ScTiPd₂ (P4/mmm), point defect Sc_{Pd}×, supercell size: 32 atoms by DFT-PBEsol => density of states within about 0.4 eV of the Fermi level 1.157 states/eV per atom
CdZnSSe (Pmm2), point defect v_{S}× (site 1 of 3), supercell size: 24 atoms by TASK => calculated widest gap near the Fermi level 2.242 eV, calculated gap between filled and empty levels 2.242 eV [measured: Cd0.5Zn0.5S0.5Se0.5 (wurtzite, P63mc): band gap = 2.45 eV (film, 300 K, optical transmission)]
VHf₂TaC₄(112̄0) (R3̄m), 7.9 Å thin film by PET-OMAD-S (machine-learned potential) => surface energy 3.5 J/m2
Ti₂Al₅(100) (C2/m), 17.0 Å thin film by DFT-PBEsol => density of states within about 0.2 eV of the Fermi level 0.726 states/eV per atom
Sr₂Ga₃ (Cmcm), point defect v_{Ga}× (site 2 of 3), supercell size: 50 atoms, chemical potential limit: Sr-rich by DFT-HSE06 (remark: doubtful: it includes the strain energy of another functional's geometry) => formation energy 0.7 eV
BaNi₃Zn₂ (P6/mmm), point defect Ga_{Zn}, Ga doping level: 16.7% by OFR2 => density of states within about 0.4 eV of the Fermi level 0.495 states/eV per atom
NiAgCu₂(112̄0) (R3m), 6.6 Å thin film by vdW-DF-cx => calculated band gap 0.0 eV
ScNbPd₆ (P4/mmm) by WC => density of states within about 0.4 eV of the Fermi level 0.477 states/eV per atom